First-principles data

Q: What does r²SCAN give for cubic Ba2AlUO6 (Fm-3m, #225)?
A: The cell volume per atom is 14 Å3/atom.

Q: What does HSE give for hexagonal AgBiF4 (P-6, #174)?
A: The calculated direct band gap is 4.83 eV, the calculated band gap including spin-orbit coupling is 4.11 eV, the density is 7.70 g/cm³ and the signed distance to the hull of all other phases (positive above) is -6 meV atom⁻¹.

Q: What does GGA-PBE give for half-Heusler DyNiSb?
A: The density is 8.88 g/cm³ and the signed distance to the hull of all other phases (positive above) is -119 meV atom⁻¹.

Q: What does r²SCAN+U give for NiSO4 (Cmcm)?
A: The current spin polarization along the optimal direction is 0.0 %, the largest altermagnetic band splitting is 0.00 eV, the avg. altermagnetic splitting ΔE_avg is 0.000 eV and the energy gain of the most stable altermagnetic configuration over the lowest non-altermagnetic one is -2.4 meV per magnetic atom.

Q: What does r²SCAN give for Ti5Si3 (P63/mcm)?
A: The bulk modulus is 148 GPa.
Experimentally, it has a bulk modulus of 140 GPa (single crystal, Hill average of elastic constants measured by resonance).

Task: estimate the r²SCANh result for Pb2LaCl2F5 (Imm2).
Answer: calculated direct band gap 5.23 eV and density 6.91 g/cm³

Q: What does DD-r²SCANH with spin-orbit coupling give for rhombohedral Ca2AuO2Cl (R-3m, #166)?
A: The calculated electronic band gap is 4.6 eV.

Q: What does r²SCAN+rVV10 give for orthorhombic NiIrTaTe2 (Pnma, #62)?
A: The density is 11.10 g/cm³, the signed distance to the hull of all other phases (positive above) is 95 meV atom⁻¹, the atomisation energy per atom is 5.57 eV per atom and the Fermi-level density of states is 0.47 per eV per atom.

Task: estimate the r²SCAN+U result for monoclinic Na2CoO3 (C2/m, #12).
Answer: net magnetic moment μ 0.0 μ_B/atom

Task: estimate the GGA-PBE result for MnS (P-43m).
Answer: cell volume per atom 22 Å3/atom
In the lab, MnS (F-43m) shows a volume of 21.95 Å³/atom (diffraction).

Q: What does HSE give for monoclinic Li14Si3O13 (C2, #5)?
A: The calculated electronic band gap is 6.5 eV.

Task: estimate the r²SCAN+rVV10 result for tetragonal BeNiS2 (P-4m2, #115).
Answer: net magnetic moment μ 0.0 μ_B/atom

Task: estimate the r²SCAN result for NeTl2Ca3O4 (P-3m1).
Answer: cell volume per atom 18 Å3/atom

Task: estimate the GGA-PBE result for cubic Rb2SrCaF6 (Fm-3m, #225).
Answer: net magnetic moment μ 0.0 μ_B/atom

Task: estimate the r²SCAN+rVV10 result for monoclinic Pb2PdBr6 (P2_1/c, #14).
Answer: enthalpy of formation -0.8 eV per atom

Task: estimate the r²SCAN+rVV10 result for trigonal BiIn2Te2 (P-3m1, #164).
Answer: density 6.31 g/cm³, signed distance to the hull of all other phases (positive above) 24 meV atom⁻¹ and atomisation energy per atom 2.90 eV per atom